Simulation summary

1. PdNi2P, (010)-oriented film, about 8 Å thick (on the ordered crystal's own axes), with Pt for the outermost Pd: hybrid DFT (HSE06) calculated energy gap 0.00 eV
2. YPd2Si2 [I4/mmm, tetragonal], (100) surface plane, 8.2 Å film: hybrid DFT (HSE06) calculated energy gap 0.00 eV; vs observed: bulk YPd2Si2 (I4/mmm): band gap = 0 eV (a metal, no gap)
3. Sc2AsTe [P63/mmc, hexagonal]: hybrid DFT (HSE06) calculated energy gap 0.00 eV
4. Sc3RhCo2Ge3 [Amm2, orthorhombic], (010) surface plane, 22.1 Å film: hybrid DFT (HSE06) calculated energy gap 0.00 eV
5. BiInSb2Te6 [Pm], sheet, 2 layers: HSE06+D3(BJ) calculated energy gap 0.46 eV
6. V2GaC [P63/mmc, hexagonal], (11-20) surface plane, 7.3 Å film: hybrid DFT (HSE06) calculated energy gap 0.00 eV
7. Sc3AuO6 [P-1, triclinic], (100) surface plane, 12.7 Å film: N12-SX calculated energy gap 3.86 eV
8. Co3TlInO8 [Cm, monoclinic]: DFT-PBEsol calculated energy gap 0.00 eV
9. Sr2NF (strontium nitride fluoride) [Fd-3m, cubic], (001) surface plane, 10.6 Å film: hybrid DFT (HSE06) calculated energy gap 1.64 eV
10. Pt7Cu5 [C2/m, monoclinic], (010) surface plane, 12.1 Å film: WC calculated energy gap 0.00 eV
11. Au2Al [Cmc21, orthorhombic], (010) surface plane, 17.7 Å film: DFT-PBEsol calculated energy gap 0.00 eV; vs observed: bulk Au2Al (phase not stated): band gap = 0 eV (metallic, no gap)
12. LaRhIn2 [Cmcm, orthorhombic], (001) surface plane, 11.9 Å film: DFT (r2SCAN) calculated energy gap 0.00 eV